IAtCl2 in P-1, at 0.5 GPa by HSE06+D3 → V/N 36.1 Å^3/atom
K3AsP2 in C2/c, uniaxial strain ε = +1.6% along [100] by optPBE-vdW → V/N 33.5 Å^3/atom
TiMo4In in F-43m by r2SCAN meta-GGA → V/N 17.2 Å^3/atom
ordered CdSiSb1.5P0.5 in C2 by PET-MAD-S 1.6 (machine-learned potential) → V/N 27.7 Å^3/atom
α-SnS in Pnma, +0.8% biaxial strain in the (001) plane by r2SCAN meta-GGA → V/N 25.7 Å^3/atom [experiment: unstrained SnS (Pnma): volume 24.31 Å³/atom (diffraction)]
Nb3Se4 in P63/m by r2SCAN meta-GGA → V/N 22.0 Å^3/atom [experiment: volume 21.48 Å³/atom (diffraction)]
alpha-Y2Si2O7 in P-1, +1% uniaxial strain along [001] by r2SCAN meta-GGA → V/N 12.0 Å^3/atom [experiment: unstrained Y2Si2O7 (P-1): volume 11.89 Å³/atom (diffraction)]
vanadium dioxide(R) by r2SCAN meta-GGA → V/N 9.7 Å^3/atom [experiment: volume 9.77 Å³/atom (diffraction)]